We ran hybrid DFT (HSE06) on SnZnTi2 (#123) (remark: without LO-TO splitting) and found that its highest Γ-point phonon frequency is 234 1/cm.

We ran hybrid DFT (HSE06) on Al2ZnNiBa (#107) and found that its electronic density of states near the Fermi level (within about 0.2 eV) is 0.563 states/eV per atom, its GH is 17.61 GPa, its polycrystalline Young's modulus (Hill) is 45.88 GPa, its C11 is 74.13 GPa, its C12 is 27.17 GPa and its C13 is 28.57 GPa.

As measured, unstrained SiC (P3m1) has a volume of 10.34 Å³/atom (diffraction). When 10H-SiC (P3m1) (-0.5% biaxial strain in the (10-10) plane) is calculated with GFN1-xTB (tight binding), the volume is 11.2 A^3/atom.

We ran v2-sregTM on Pb2MgI6 (#12) (uniaxially strained by -1.5% along [010]) and found that its calculated band-gap energy is 2.66 eV.